AM05 predicts that orthorhombic Cu2ZnSnS2Te2 (space group Fmm2, no. 42) (at p = 4 GPa) has a cell volume per atom of 22.3 Å3/atom.
When NiWO4 (P2/c) is measured, the volume is 10.65 Å³/atom (diffraction). SevenNet-0 (machine-learned potential) predicts that monoclinic nickel tungstate (space group P2/c, no. 13) (remark: not the ground state) has a cell volume per atom of 11.2 Å3/atom.
DFT (r2SCAN) predicts that rhombohedral LiCaBr3 (space group R3c, no. 161) has a cell volume per atom of 28.0 Å3/atom.
TM gives hexagonal Au3Ag3Sn2 (space group P-6m2, no. 187) a cell volume per atom of 18.3 Å3/atom.
DFT (PBEsol) predicts that Pd2InF8 (space group C2/m) has a cell volume per atom of 13.9 Å3/atom.
DFT (LDA) gives LiCa2AsO (space group P4/mmm) a cell volume per atom of 16.9 Å3/atom.
DFT (PBEsol) predicts that NaLi3Sr2S4 (space group Cm) has a cell volume per atom of 21.0 Å3/atom.
DFT (r2SCAN) gives orthorhombic Pt3Pd3Ag3CdIn2 (space group Cmm2, no. 35) a cell volume per atom of 16.7 Å3/atom.
In experiments on AgTlSe2 (P-31m), the volume is 28.01 Å³/atom (diffraction). hybrid DFT (HSE06) predicts that rhombohedral AgTlSe2 (space group R-3m, no. 166) has a cell volume per atom of 23.2 Å3/atom.
DFT (r2SCAN) gives L12 PtCu3 a cell volume per atom of 12.5 Å3/atom.
DFT (r2SCAN) gives tetragonal BaAgO2 (space group P4/mmm, no. 123) a cell volume per atom of 16.7 Å3/atom.
DFT (PBEsol) predicts that MoC (space group Cmcm) (at 12 GPa) has a cell volume per atom of 10.2 Å3/atom.
DFT (r2SCAN) gives SrCaN12 (space group F222) a cell volume per atom of 14.0 Å3/atom.
In experiments on LaOBr (P4/nmm), the volume is 21.31 Å³/atom (diffraction). HSEsol predicts that tetragonal lanthanum oxybromide (space group P4/nmm, no. 129) has a cell volume per atom of 20.7 Å3/atom.
rev-vdW-DF2 gives cubic Ba2SrSc (space group F-43m, no. 216) a cell volume per atom of 44.8 Å3/atom.
DFT (r2SCAN) predicts that orthorhombic W2Co3Al (space group Cmmm, no. 65) (remark: doubtful: a missing or small moment may come from starting with too little spin, or none) has a cell volume per atom of 12.4 Å3/atom.
vdW-DF2 gives orthorhombic GaBNP (space group Pmc21, no. 26) a cell volume per atom of 12.7 Å3/atom.
DFT (PBEsol) gives Lu3ScC2F4 (space group Cm) (remark: doubtful: two programs disagree under PBEsol) a cell volume per atom of 15.6 Å3/atom.
DFT (PBEsol) predicts that luzonite-type InGa3N4 (uniaxially strained by +2% along [110]) has a cell volume per atom of 12.4 Å3/atom.
DFT (r2SCAN) predicts that ZnAl2GeN4 (space group I-42m) has a cell volume per atom of 10.9 Å3/atom.
When unstrained Mg3Sb2 (P-3m1) is measured, the volume is 26.18 Å³/atom (diffraction). PBEsol+D3 predicts that Mg3Sb2 (space group P-3m1) (+0.5% uniaxial strain along [0001]) has a cell volume per atom of 25.2 Å3/atom.
DFT (PBEsol) predicts that triclinic OsSi4P4 (space group P1, no. 1) (uniaxially strained by -1.5% along [010]) has a cell volume per atom of 16.5 Å3/atom.
DFT (PBEsol) gives tetragonal In2AsBi (space group I-42d, no. 122) a cell volume per atom of 32.7 Å3/atom.
PET-MAD-S 1.6+D3(BJ) (machine-learned potential) predicts that hexagonal YFI2 (space group P63/mmc, no. 194) has a cell volume per atom of 28.0 Å3/atom.